Task: estimate the DFT (PBE) result for In3PAs2 (space group P3m1, #156).
Answer: volume 28.3 Å³/atom

Task: estimate the DFT (PBEsol) result for Ti2SeS (space group Imm2, #44).
Answer: volume 15.4 Å³/atom

Q: What does MACE-MPA-0 (machine-learned potential) give for Ta3NbAs6P2 (space group Cm, #8)?
A: The volume is 17.7 Å³/atom.

Task: estimate the PBE+D3(BJ) result for Janus PtSSe (space group P3m1, #156).
Answer: volume 18.4 Å³/atom

Task: estimate the DFT (PBE) result for CdIrO3 (space group Cmcm, #63).
Answer: volume 11.8 Å³/atom

Task: estimate the PET-OMAD-S (machine-learned potential) result for Li2Ga2SeS3 (space group Cm, #8).
Answer: volume 20.4 Å³/atom

Q: What does GFN1-xTB (tight binding) give for AlGa3P3As (space group Amm2, #38)?
A: The volume is 22.4 Å³/atom.

Q: What does SevenNet-0 (machine-learned potential) give for YGaAl2O6 (space group R32)?
A: The volume is 10.6 Å³/atom.

Task: estimate the DFT (PBEsol) result for Ru2Co2Pt3Ge2Si2 (space group P3m1).
Answer: volume 14.4 Å³/atom

Task: estimate the PET-MAD-S 1.6 (machine-learned potential) result for cuprostibite (Cu2Sb).
Answer: volume 16.1 Å³/atom
Experimentally, it has a volume of 16.28 Å³/atom (diffraction).

Task: estimate the DFT-LDA result for Mo3ReS5Te3 (space group Pm, #6).
Answer: volume 19.7 Å³/atom

Q: What does PW91 give for CdIn (space group P4/nmm)?
A: The volume is 25.2 Å³/atom.